PuNi3-type YNi3: theory against experiment

Lattice constant c
- calculated, r²SCAN: 24.15 Å
- expt.: 24.42 Å (PuNi3 type, powder)
- expt.: 24.448 Å (polycrystal, powder XRD)
- expt.: 24.44 Å (hexagonal)
- expt.: 24.449 Å (diffraction)

Lattice constant a
- calculated, r²SCAN: 4.931 Å
- expt.: 4.978 Å (polycrystal, powder XRD)
- expt.: 4.978 Å (diffraction)

Net moment
- calculated, GGA-PBE: 0.083 μB/atom
- calculated, WC: 0.061 μB/atom
- calculated, SCAN: 0.168 μB/atom
- calculated, DFT-LDA: 0.04 μB/atom
- calculated, GGA-PBEsol: 0.024 μB/atom
- calculated, r²SCAN: 0.165 μB/atom
- expt.: 0.04 μB (saturation moment per atom)